Computed values

DFT (PBEsol) run on dhcp aluminium, started as P63/mmc finished: bulk modulus = 82 GPa [lab value: Al (Fm-3m): bulk modulus 75 GPa (pure, soft)]
MACE-MPA-0 (machine-learned potential) run on SrTiRu2Si2 (P4mm) finished: bulk modulus = 70 GPa
PET-OMat-S (machine-learned potential) run on monoclinic Hf3IrSi4 (Pm) finished: bulk modulus = 158 GPa
DFT-LDA run on cubic elemental tantalum (Ta) (Im-3m) finished: bulk modulus = 223 GPa [lab value: bulk modulus 194 GPa (bcc, isothermal, Birch-Murnaghan fit, static compression)]
PET-OMat-S (machine-learned potential) run on monoclinic PdNi3Ge2Si2 (Pm) finished: bulk modulus = 141 GPa
SevenNet-l3i5 (machine-learned potential) run on tetragonal Ru2PtNi (P4/mmm) finished: bulk modulus = 230 GPa
DFT (PBEsol) run on rhombohedral HgMg4S5 (R3m) finished: bulk modulus = 58 GPa
MACE-MPA-0 (machine-learned potential) run on monoclinic MnSnN2 (C2/m) finished: bulk modulus = 123 GPa
DFT (PBEsol) run on cubic CuIn2O4 (Fd-3m) finished: bulk modulus = 146 GPa
DFT-LDA run on trigonal Pb3SeTe2 (P-3m1) finished: bulk modulus = 53 GPa
DFT (PBE) run on orthorhombic TaOS (Cmmm) finished: bulk modulus = 170 GPa
SevenNet-0+D3(BJ) (machine-learned potential) run on rhombohedral Al6ScInN8 (R-3m) finished: bulk modulus = 222 GPa
PET-OMat-S (machine-learned potential) run on monoclinic Ni4GeSi3 (Pm) finished: bulk modulus = 156 GPa
optB88-vdW run on trigonal WSSe (P-3m1) finished: bulk modulus = 53 GPa
MEAM (force field) run on CoMn (Pm-3m) finished: bulk modulus = 177 GPa
PET-OMat-S (machine-learned potential) run on trigonal Mg3SiGe2N6 (P31c) finished: bulk modulus = 133 GPa
PET-OMat-S (machine-learned potential) run on FeCo2Au4 (R-3m) finished: bulk modulus = 142 GPa
PET-OMAD-S (machine-learned potential) run on trigonal Ge3C (P3m1) finished: bulk modulus = 95 GPa
DFT (PBEsol) run on zinc-blende indium monobismuthide finished: bulk modulus = 36 GPa
MACE-MPA-0 (machine-learned potential) run on Cs2AuAsI6 (P4/mmm) finished: bulk modulus = 16 GPa
PET-MAD-S 1.6 (machine-learned potential) run on chalcopyrite CuGaS2 (I-42d) finished: bulk modulus = 78 GPa [lab value: bulk modulus 96 GPa]
PET-OMat-S (machine-learned potential) run on monoclinic FeNiB8 (C2/m) finished: bulk modulus = 231 GPa
MACE-MPA-0 (machine-learned potential) run on cubic titanium(IV) carbide (TiC) (Fm-3m), on the lattice of HfC finished: bulk modulus = 110 GPa [lab value: unstrained TiC (rock-salt, Fm-3m): bulk modulus 242.2 GPa]
DFT-LDA run on rhombohedral Al2AsSb (R3m) finished: bulk modulus = 63 GPa
PBE+D3(BJ) run on zinc-blende ZnS finished: bulk modulus = 76 GPa [lab value: bulk modulus 77 GPa (zincblende)]
DFT (PBE) run on cubic copper (Cu) (Fm-3m) finished: bulk modulus = 138 GPa [lab value: bulk modulus 140 GPa (cold-drawn)]
EAM (force field) run on orthorhombic PdNi3 (Pmmm) finished: bulk modulus = 151 GPa
DFT (PBEsol) run on rhombohedral Pb2SSe (R-3m) finished: bulk modulus = 57 GPa
MACE-MPA-0 (machine-learned potential) run on orthorhombic Si3N2O3 (Cmc2_1) finished: bulk modulus = 234 GPa
MACE-MPA-0 (machine-learned potential) run on tetragonal RuCo2PtSi8 (P4/mmm) finished: bulk modulus = 165 GPa
PET-OMat-S (machine-learned potential) run on rhombohedral Cd4ZnS2Te3 (R3m) finished: bulk modulus = 41 GPa
PET-OMAD-S+D3(BJ) (machine-learned potential) run on InGaP2 (P-4m2), on the lattice of InGaAs2 finished: bulk modulus = 44 GPa